Calculated properties

| compound | space group | method | volume [Å³/atom] | measured |
|---|---|---|---|---|
| Ti2O9P2 | P-1, No. 2 | r²SCAN | 15 | volume 14.88 Å³/atom (diffraction) |
| SrFePO4F2 | P2_1/c, No. 14 | r²SCAN+U | 12 | volume 12.12 Å³/atom (diffraction) |
| Li2Hg8In3 | Cmmm | r²SCAN | 24 | - |
| ScBaS2F | P4/mmm, No. 123 | r²SCAN | 22 | - |
| EuAu2Al2 | P4/nmm | r²SCAN | 21 | - |
| HgGeTe | P3m1, No. 156 | r²SCAN+rVV10 | 27 | - |
| SnMgCu2Te4 | I-4, No. 82 | r²SCAN+rVV10 | 29 | - |
| AgSr2F6 | Cmce, No. 64 | r²SCAN | 16 | - |
| ZrSr3F10 | Cmcm, No. 63 | r²SCAN | 14 | - |
| Sr7W4O19 | C2/m | r²SCAN | 13 | - |
| PbBPO5 | P3_121, No. 152 | r²SCAN | 12 | volume 11.55 Å³/atom (diffraction) |
| Mn2CuF9 | P-3m1, No. 164 | r²SCAN+U | 14 | - |
| Mn2CaO4 | Pbcm, No. 57 | r²SCAN+U | 11 | volume 10.91 Å³/atom (300 K, diffraction) |
| InS | I4/mmm, No. 139 | r²SCAN | 22 | InS (Pnnm): volume 23.29 Å³/atom (diffraction) |
| CaNa5Br7 | Cmcm, No. 63 | r²SCAN+rVV10 | 27 | - |
| BaSr2Ge3O9 | P-1 | r²SCAN | 15 | - |
| YOF | P2_1/c, No. 14 | r²SCAN | 14 | YOF (R-3m): volume 13.10 Å³/atom (diffraction) |
| Ca2SiO4 | P2_1/c, No. 14 | r²SCAN | 13 | volume 12.24 Å³/atom (diffraction) |
| BaBiF5 | C2/c | r²SCAN | 16 | - |
| Cu2EuSb2 | P4/nmm, No. 129 | r²SCAN | 22 | - |
| Ta3LaO9 | P2_1/m, No. 11 | r²SCAN | 13 | Ta3LaO9 (Pnma): volume 12.11 Å³/atom (diffraction) |
| CuPr2BaO5 | P4/mbm, No. 127 | r²SCAN | 15 | - |
| YB2C2 | P4/mbm, No. 127 | r²SCAN | 10 | - |
| Zr2Y2N3 | C2/m, No. 12 | r²SCAN | 15 | - |